formula  symmetry  case  method  computed electronic band gap [eV]  observed
YNbO$_4$ (yttrium niobate)  P$\bar{4}$m2, No. 115  external pressure of 3 GPa  revPBE  1.65  YNbO4 (monoclinic fergusonite, C2/c) at ambient pressure: band gap = 4.56 eV (powder, 300 K, diffuse reflectance)
AlInAsP  Pmm2, No. 25  -  GW (G₀W₀@PBE)  1.65  -
Al4HfZrC5  R3m  +1% biaxial strain in the (0001) plane  r2SCAN meta-GGA  0.00  -
zinc-blende boron phosphide  F$\bar{4}$3m, No. 216  -  GW (G₀W₀@PBE)  1.92  band gap = 2.0 eV (zinc blende)
tetragonal lead titanate  -  same cell size and shape as BaTiO$_3$  HSE06 hybrid DFT  3.11  -
VScAs$_2$Br$_2$  Pm, No. 6  -  GW (G₀W₀@PBE)  0.97  -
HfAl$_2$CdO$_6$  P$\bar{3}$m1, No. 164  +3% biaxial strain parallel to (0001), zero out-of-plane strain  DFT (PBEsol)  1.59  -
Sn2ZrTiO6  Pmm2  -  GLLB-SC  2.73  -
RbOH (rubidium hydroxide)  Cmcm, No. 63  (001) in-plane biaxial strain of -1%  PBE0@PBE  5.40  -
gamma-germanium telluride  -  -  rev-vdW-DF2  0.42  GeTe (amorphous): optical gap = 0.7 eV (amorphous)
SnSi$_5$  Imm2, No. 44  external pressure of 1.5 GPa  GW (G₀W₀@PBE)  0.77  -
CdLi$_2$GeO$_4$  C2/m, No. 12  -  PBEsol+D3(BJ)  2.04  -
PbZrBa$_2$O$_6$  I4/m, No. 87  -  r2SCAN meta-GGA  2.49  -
MgCAg$_3$  Pm$\bar{3}$m, No. 221  -  DFT (PBE)  0.00  -
WTiO$_5$  Pmn2$_1$, No. 31  (001) in-plane biaxial strain of +0.5%  HSEsol  2.49  -
LiPF$_6$ (lithium hexafluorophosphate)  R$\bar{3}$, No. 148  (0001) in-plane biaxial strain of +2%  HSE06@PBE  9.98  -
TaTiSi$_2$  P$\bar{6}$m2, No. 187  -3.6% biaxial strain parallel to (010), zero out-of-plane strain  DFT (PBE)  0.00  -
ordered Cd$_{0.5}$Hg$_{0.5}$Te  P3m1, No. 156  +1.5% biaxial strain parallel to (0001), zero out-of-plane strain  HSE06 hybrid DFT  0.27  -
ZnCd$_3$S$_3$Se  R3m, No. 160  (10$\bar{1}$0) in-plane biaxial strain of +1.6%  DFT (PBEsol)  0.88  -
Si$_2$GeO$_6$  C222, No. 21  (100) in-plane biaxial strain of +1.5%  DFT (PBE)  4.26  -
K2NiF4-type barium orthostannate  -  -  HSE06@PBE  4.34  -
polar orthorhombic hafnium oxide  Pca2$_1$, No. 29  -  DFT (PBE)  4.45  HfO2 (amorphous): band gap = 5.7 eV (electron energy loss spectroscopy)
TiSi$_3$O$_8$  C2/m, No. 12  -  DFT (PBEsol)  1.74  -
VTi$_3$B$_4$  Pm, No. 6  +3% biaxial strain parallel to (001), zero out-of-plane strain  r2SCAN meta-GGA  0.00  -
Zr$_2$Au  I4/mmm, No. 139  -  revTPSS  0.00  -
fluorite-type tin dioxide  -  -  r2SCAN meta-GGA  0.97  SnO2 (rutile, P42/mnm): band gap = 3.8 eV (powder, UV-vis-NIR diffuse reflectance)
AlGaO$_3$  Cm, No. 8  (010) in-plane biaxial strain of -2%  HSE06@PBE  5.02  AlGaO3 (alloy, R-3c): band gap = 6.45 eV (film, XPS energy-loss onset)
ordered In$_{0.5}$Ga$_{0.5}$Te  I222, No. 23  external pressure of 4 GPa  r2SCAN meta-GGA  0.00  -
SnTiSr$_2$O$_6$  Amm2, No. 38  same cell size and shape as Ba$_2$TiSnO$_6$  HSEsol  3.77  -
Si2CO6  C222  -  DFT-LDA  5.88  -
Y$_2$O$_2$Te (yttrium oxytelluride)  I4/mmm, No. 139  +2% biaxial strain parallel to (001), zero out-of-plane strain  DFT (PBE)  1.04  -
Ni$_2$Ir$_3$RuSi$_3$  P3m1, No. 156  -  DFT (PBEsol)  0.00  -